DFT results

compound, space group, system, theory, remark, highest optical phonon frequency at Γ [cm^-1], experimental value
H12CrP4Cl2I, C2/m, -, PET-OMat-S (machine-learned potential), without LO-TO splitting, 2396, -
LaLuO3, R-3c, -, SevenNet-0+D3(BJ) (machine-learned potential), without LO-TO splitting, 650, -
hcp Zn, P63/mmc, -, PET-OMat-S (machine-learned potential), without LO-TO splitting, 169, "highest zone-centre phonon = 4.57 THz, or 152 cm⁻¹ (hcp, 80 K, Γ3+ mode)"
2H-ZnSe, -, +2% biaxial strain in the (0001) plane, PBE, without LO-TO splitting, 202, "unstrained ZnSe (zinc blende, F-43m): highest zone-centre phonon = 205 cm⁻¹ (powder, 300 K, Raman scattering)"
ZrSnSe3Te, -, "sheet, +3% biaxial strain in its plane", LDA, without LO-TO splitting, 244, -
BaFe2SnO6, P4/mmm, -, PET-OMat-S (machine-learned potential), without LO-TO splitting, 562, -
zinc blende BP, -, "+2.25% biaxial strain in the (001) plane, other dimensions held", PET-OMat-S (machine-learned potential), without LO-TO splitting, 768, "unstrained BP (zinc blende, F-43m): highest zone-centre phonon = 794 cm⁻¹ (300 K, Raman scattering)"
SnSi3O8, C2, -, rigid-ion Morse (force field), without LO-TO splitting, 1057, -